Computed values

Crystal, Space group, System, Functional, Remark, Theoretical band gap [eV], measured
Pt1 S1, "P4_2/mmc, tetragonal", "biaxial ε_∥ = -1%, (001) plane", HSE06@PBE, -, 1.51, "unstrained Pt1 S1 (P42/mmc): optical gap = 1.4 eV (at an unstated temperature, by diffuse reflectance)"
Br1 K1 O3, "R3m, rhombohedral", -, r2SCAN, -, 4.06, -
Al3 Lu1 O6, "R3, rhombohedral", at the lattice parameters of GaAl3O6, HSE06@PBE, -, 7.81, -
Al7 Te10, "R32, rhombohedral", at the lattice parameters of Ga7Te10, PBE, -, 1.40, -
C3 Ge2 Si4 Sn1, "R3m, rhombohedral", -, rev-vdW-DF2, -, 0.00, -
Cd1 Se2 Zn1, "P3m1, trigonal", -, HSE06, -, 1.49, "Cd1 Se2 Zn1 (alloy, F-43m): band gap = 2.1 eV (experimental value quoted from Adachi's 2009 compilation)"
Ge1 Si7, "P-43m, cubic", uniaxial [111] strain of -2%, GW (G0W0@PBE), -, 0.66, -
Al2 La1 Lu1 O6, "P4/mmm, tetragonal", -, HSE06, -, 4.70, -
Ge1 S2 Se2 Sn1, -, "two-dimensional crystal, biaxially strained in plane by +2.4%", PBEsol, -, 0.31, -
CaTi2SnO6, P4/mmm, -, PBEsol+U, -, 1.85, -
Br2 Lu1 O2 Sc1, "P4mm, tetragonal", "biaxial ε_∥ = -3.6%, (001) plane", PBE0, -, 5.87, -
Ti3P-type Nb3Si, "P4_2/n, tetragonal", -, r2SCAN+SOC, -, 0.00, "band gap = 0 eV (Ti3P type, a metal, no gap)"
O6 Pb2 Ti1 Zr1, "I4/m, tetragonal", -, HSE06, -, 3.38, -
Br4 Si1, "P2_1/c, monoclinic", under an applied pressure of 1 GPa, PBE0@PBE, -, 6.13, -
Hf1 Nb1 O6 Sn2, "Fm-3m, cubic", -, PBEsol, -, 0.00, -
B1 P1, "P6_3/mmc, hexagonal", -, r2SCAN+rVV10, doubtful: the gap is so narrow that the bands may be crossed or inverted, 0.14, B1 P1 (F-43m): band gap = 2.1 eV
cubic CdS, "F-43m, cubic", "under biaxial strain of +1.5% in the (110) plane, other dimensions fixed", GW (G0W0@PBE), -, 1.81, "unstrained CdS (sphalerite, F-43m): band gap = 2.42 eV (298 K)"
O4 Si1 Sn1, "P2, monoclinic", -, HSE06@PBE, -, 4.43, -
Ba3 O9 Ti2 Zr1, "Pmm2, orthorhombic", uniaxial [010] strain of -2.4%, PBEsol, -, 2.19, -
Hf1 O4 Zr1, "I-4m2, tetragonal", "biaxial ε_∥ = -1.5%, (001) plane", PBE, -, 4.27, -
BiRuO3, R3c, +2% biaxial strain in the (11-20) plane, PBE, -, 0.00, -
B1 Ga1 N2, "P3m1, trigonal", "under biaxial strain of +1.6% in the (0001) plane, other dimensions fixed", HSE06@PBE, -, 4.41, -
Ba1 Hf1 Zn2, "P4/mmm, tetragonal", -, r2SCAN, -, 0.00, -
C1 Ti1, "P6_3/mmc, hexagonal", -, revTPSS, -, 0.00, -
Ba1 F1 N1 Zn1, "P4/nmm, tetragonal", -, PBE, -, 1.55, -
Al4 S1 Se3, "P3m1, trigonal", at the lattice parameters of Ga4Se3S, HSE06@PBE, -, 1.69, -
HgZnSSe, P3m1, -0.5% biaxial strain in the (11-20) plane, rVV10, -, 0.00, -
hexagonal La2O3, P-3m1, -, HSEsol, -, 5.29, band gap = 5.7 eV
C6 Pb1 Si5, "P3m1, trigonal", -, HSE06@PBE, -, 0.94, -
Cd1 Mg1 S1 Se1, "P3m1, trigonal", -, HSE06@PBE, -, 2.66, -
Ga1 In1 P2, "P-4m2, tetragonal", at the lattice parameters of InAlP2, HSEsol, -, 1.74, "unstrained Ga1 In1 P2 (alloy, F-43m): band gap = 1.9 eV (295 K)"
Rb3As5O9, P31m, -, PBEsol, -, 2.96, -